DFT results

1. AlTaO4 [I41md]: DFT-HSE06 computed smallest direct gap 4.279 eV
2. Co₃NiSi₈ [Pm3̄m, #221], +4.5% biaxial strain in the (110) plane, other dimensions held: DFT-r2SCAN resistivity at 300 K 13.0 μΩ cm
3. PtNiGeSi [Pmm2, #25], at 2.5 GPa: DFT-HSE06 density of states within about 0.2 eV of the Fermi level 0.167 states/eV per atom, mean Fermi velocity 8.103 10⁵ m/s
4. Pb₄CdS₅ [R3̄m, #166], on the lattice of Pb4CdSe5: B1WC computed smallest direct gap 1.294 eV
5. purple plague (AuAl₂) [Fm3̄m, #225]: DFT (LDA) volume 17.7 Å³/atom [observed: volume = 18.00 Å³/atom (diffraction)]
6. NaZnIrH₆ [F4̄3m, #216]: DFT-r2SCAN volume 8.4 Å³/atom
7. Cs₂K₂Cd₄AsP₃ [Cm, #8], at 0.5 GPa: DFT-PBEsol volume 29.3 Å³/atom
8. Ba₂P [Fm3̄m, #225]: DFT-r2SCAN formation energy -1.02 eV/atom
9. InAlPAs [R3m, #160], at 3 GPa: optB86b-vdW volume 23.5 Å³/atom
10. Bi₄Te₃S₃ [Pmn2₁, #31], +2.25% shear strain between [010] and [100]: r2SCAN+D3(BJ) energy relative to the unstrained cell 0.083 meV/atom, shear stress 0.027 GPa
11. Ca₂AuO₂Br [R3̄m, #166], -3% biaxial strain in the (0001) plane: AM05 computed smallest direct gap 3.014 eV
12. CsLiTe [P6̄m2, #187]: DFT-PBEsol elastic constant C33 31.52 GPa, elastic constant C44 10.02 GPa, Poisson's ratio (Hill average) 0.240, longitudinal speed of sound in a polycrystal 2.848 km/s, transverse speed of sound in a polycrystal 1.666 km/s, elastic Debye temperature 166.4 K
13. Sr₂MnZnO₂Se₂ [Cm, #8]: PET-OMat-S (machine-learned potential) volume 21.9 Å³/atom
14. Sn₃Si₇ [I4̄m2, #119]: PET-OMAD-S (machine-learned potential) volume 23.8 Å³/atom
15. Ga4AlAs3Sb2 [R3m], +2.4% biaxial strain in the (10-10) plane, other dimensions held: DFT-r2SCAN energy relative to the unstrained cell 13.08 meV/atom, mean in-plane stress, positive in tension 3.284 GPa
16. BaCaAu₂Ag₂ [C2/m, #12]: PET-OMat-S (machine-learned potential) volume 26.6 Å³/atom